GaInSb2 in Cm, #8
functional: PET-MAD-S 1.6 (machine-learned potential)
bulk modulus: 45 GPa

Br6MoV in P-31m, #162
functional: rVV10
density of states within about 0.2 eV of the Fermi level: 0.559 states/eV per atom
spin polarisation near the Fermi level: 72.57 %
largest spin moment on one atom: 1.670 μB

Hf2N4WZr in P-3m1, #164
functional: GGA-PBE
density of states within about 0.2 eV of the Fermi level: 0.443 states/eV per atom

GeWO5 in I4mm
functional: DFT-LDA
calculated band gap: 1.7 eV

AsIn2N in P3m1, #156
functional: PET-OMat-S (machine-learned potential)
volume: 22 Å³ per atom

Al6Cu6Lu in Immm, #71, (001) biaxial strain, ε = -0.8%
functional: GGA-PBE
lattice constant a: 5.036 Å
lattice constant b: 8.506 Å
lattice constant c: 8.750 Å
density: 6.363 g/cm³
mean distance to the nearest neighbour: 2.582 Å
shortest distance from Cu to its first shell of neighbours: 2.515 Å

CdZnTeSe in R3m, +3.6% shear strain between [1-100] and [0001]
functional: GLLB-SC
hole mass (harmonic mean over directions): 0.224 m_e

CrPS4 (chromium phosphorus tetrasulfide) in C2/m, #12, (001) biaxial strain, ε = -1.5%
functional: DFT-LDA
remark: doubtful
mean electron mass: 1.51 electron masses

β′-AgZn in Pm-3m
functional: GGA-PBE
volume: 16 Å³ per atom
measured: volume 15.72 Å³/atom (diffraction)

MgPb2S2Se in Imm2, +0.5% biaxial strain in the (100) plane
functional: GGA-PBE
energy relative to the unstrained cell: 0.319 meV/atom
mean in-plane stress, positive in tension: 0.500 GPa

AlIn2N2Sb in P3m1, #156
functional: PET-MAD-S 1.6 (machine-learned potential)
remark: doubtful: the cell is unstable against strain in DFT
elastic constant C11: 160.1 GPa
elastic constant C12: 75.75 GPa
elastic constant C13: 11.55 GPa
elastic constant C33: 111.3 GPa
elastic constant C44: -2.02 GPa

zincblende boron monophosphide in F-43m, #216
functional: PET-OMat-S (machine-learned potential)
volume: 12 Å³ per atom
measured: volume 11.77 Å³/atom (diffraction)

Ba2TiMnO6 in P4/mmm
functional: GGA-PBE
remark: not the ground state
largest spin moment on one atom: 2.622 μB

AsCd2Cl in P3m1, #156
functional: MS2
calculated band gap: 0.0 eV

wurtzite gallium(III) nitride
functional: GFN1-xTB (tight binding)
shear modulus (Hill average): 52.84 GPa
Young's modulus (Hill average): 134.1 GPa
elastic constant C11: 174.5 GPa
elastic constant C12: 63.55 GPa
elastic constant C13: 48.49 GPa
elastic constant C33: 200.1 GPa
measured: shear modulus 121 GPa (wurtzite, single crystal, indentation), Young's modulus 295 GPa (nanoindentation), C11 390 GPa (single crystal, 300 K), C12 145 GPa (single crystal, 300 K), C13 106 GPa (single crystal, 300 K), C33 387 GPa (wurtzite, 300 K)

Co3MgO8Zn4 in P3m1, #156
functional: PBE+U
net moment: 0.2 μB per atom

HfSe4Zr in P-3m1, #164, (0001) biaxial strain, ε = +1%
functional: PET-OMAD-S+D3(BJ) (machine-learned potential)
lowest optical phonon at the zone centre (negative if imaginary): 34.84 cm⁻¹

CsI in P63/mmc, at 1 GPa
functional: PBE+D4
elastic constant C33: 23.42 GPa
elastic constant C44: 10.95 GPa

Nb3Se8Ta in P2/m, #10, under uniaxial strain of -0.75% in the [100] direction
functional: GGA-PBEsol
longest distance from Nb to its first shell of neighbours: 2.601 Å

Ge2N8Si3Sn in Pm, #6, +2.4% (001) biaxial strain, out-of-plane dimension fixed
functional: HSE06@PBE
calculated band gap: 3.6 eV

Al2As3In3Sb2 in R3m, #160
functional: r²SCAN
energy of formation: -0.3 eV per atom

CaF4Mg in P4/mmm, #123, (100) biaxial strain, ε = -1%
functional: PET-OMat-S (machine-learned potential)
volume: 12 Å³ per atom

CrVS4 in P-6m2
functional: vdW-DF-C09
net moment: 0.1 μB per atom

ZrGeO4 (zirconium orthogermanate) in Cmmm, #65
functional: HSE06@PBE
calculated smallest direct gap: 3.067 eV

Na2OTe in P31m, #157
functional: GGA-PBEsol
remark: doubtful: it includes the strain energy of another functional's geometry
energy of formation: -0.9 eV per atom

HgNSbTi in P3m1, #156, under an applied pressure of 6 GPa
functional: r²SCAN
remark: doubtful
density of states within about 0.2 eV of the Fermi level: 0.092 states/eV per atom

BiGaSe2Te in Cm, #8
functional: optB88-vdW
calculated band gap: 0.4 eV

GeLi8O8Si in Amm2, #38, under uniaxial strain of +1.6% in the [010] direction
functional: rigid-ion Morse (force field)
volume: 10 Å³ per atom

Al2Ga2N3P in Pm, #6
functional: GGA-PBEsol
energy of formation: -0.7 eV per atom

α-titanium
functional: revTPSS
density of states within about 0.2 eV of the Fermi level: 1.021 states/eV per atom

4H-carborundum
functional: GFN1-xTB (tight binding)
volume: 11 Å³ per atom
measured: SiC (24-layer polytype, R3m): volume 10.37 Å³/atom (diffraction)

N5V3Zr2 in R-3m, #166, lattice fixed to that of Zr2Nb3N5
functional: GGA-PBEsol
remark: doubtful
net moment: 0.1 μB per atom